{"compound": "GeSi2N4", "space_group": "Pm", "method": "HSE06@PBE", "theoretical minimum direct energy gap [eV]": 5.170}
{"compound": "TiNb5C3N3", "space_group": "Cm", "system": "-2.4% (010) biaxial strain", "method": "DFT (PBE)", "unit-cell parameter a [Å]": 13.32, "cell parameter along the b axis [Å]": 3.185, "length of lattice vector c [Å]": 6.141, "D_calc [g/cm^3]": 7.734, "mean nearest-neighbor separation [Å]": 2.142, "d_min(Nb–first shell) [Å]": 2.103}
{"compound": "SbFeO3", "space_group": "R3m", "system": "ε_[0001] = +0.75%, uniaxial", "method": "DFT (r2SCAN)", "reciprocal of the direction-averaged inverse hole effective mass [m0]": 1.404, "maximum local spin moment [μ_B]": 3.976, "strain energy [meV atom⁻¹]": 0.204, "stress along the uniaxial loading direction (positive for tension) [GPa]": 0.912}
{"compound": "α-Zn3P2", "space_group": "P42/nmc", "system": "ε_[110] = -1%, uniaxial", "method": "MACE-MPA-0+D3(BJ) (machine-learned potential)", "volume [Å3/atom]": 18.0, "measured": "unstrained Zn3P2 (P42/nmc): volume 18.59 Å³/atom (diffraction)"}